rhombohedral In$_{2}$Al$_{3}$P$_{2}$Sb$_{3}$ (R3m, No. 160)
functional: PET-MAD-S 1.6 (machine-learned potential)
remark: without LO-TO splitting
maximum zone-center phonon frequency (no LO-TO splitting): 422 cm⁻¹

orthorhombic MnFe$_{8}$Pt$_{3}$ (Pmmm, No. 47)
functional: r2SCAN
remark: not the ground state; doubtful: it relaxed to a cell whose proportions differ from the given one's by over 8%; without LO-TO splitting
maximum zone-center phonon frequency (no LO-TO splitting): 278 cm⁻¹

CaZrPb2O6 (P4mm)
functional: PBEsol
remark: without LO-TO splitting
maximum zone-center phonon frequency (no LO-TO splitting): 713 cm⁻¹

tetragonal Pd$_{6}$NiAg (P4/mmm, No. 123)
functional: PBEsol
remark: without LO-TO splitting
maximum zone-center phonon frequency (no LO-TO splitting): 231 cm⁻¹

orthorhombic CS$_{2}$ (Pnma, No. 62)
functional: vdW-DF3-opt2
remark: without LO-TO splitting
maximum zone-center phonon frequency (no LO-TO splitting): 1518 cm⁻¹
experiment: CS2 (Cmce): highest zone-centre phonon 1530 cm⁻¹ (ATR infrared)

tetragonal CaNiGa$_{6}$ (P4/mmm, No. 123)
functional: PBEsol
remark: without LO-TO splitting
maximum zone-center phonon frequency (no LO-TO splitting): 262 cm⁻¹

L21 UNi$_{2}$In, +1.2% isotropic strain within the (001) plane
functional: SevenNet-l3i5 (machine-learned potential)
remark: without LO-TO splitting
maximum zone-center phonon frequency (no LO-TO splitting): 153 cm⁻¹

orthorhombic Nb$_{3}$SbO$_{8}$F$_{4}$ (Pmm2, No. 25)
functional: PET-MAD-S 1.6 (machine-learned potential)
remark: without LO-TO splitting
maximum zone-center phonon frequency (no LO-TO splitting): 1009 cm⁻¹

rhombohedral SrPtCuZn (R3m, No. 160)
functional: PET-OMat-S (machine-learned potential)
remark: without LO-TO splitting
maximum zone-center phonon frequency (no LO-TO splitting): 210 cm⁻¹

rhombohedral ScBi$_{2}$Se$_{4}$ (R$\bar{3}$m, No. 166)
functional: GFN1-xTB (tight binding)
remark: doubtful: it relaxed to a cell whose proportions differ from the given one's by over 8%; without LO-TO splitting
maximum zone-center phonon frequency (no LO-TO splitting): 229 cm⁻¹

hexagonal UPtPb (P$\bar{6}$2m, No. 189)
functional: PET-OMat-S (machine-learned potential)
remark: without LO-TO splitting
maximum zone-center phonon frequency (no LO-TO splitting): 134 cm⁻¹

Na2ZnSiSe4 (I-42m)
functional: PET-MAD-S 1.6 (machine-learned potential)
remark: without LO-TO splitting
maximum zone-center phonon frequency (no LO-TO splitting): 425 cm⁻¹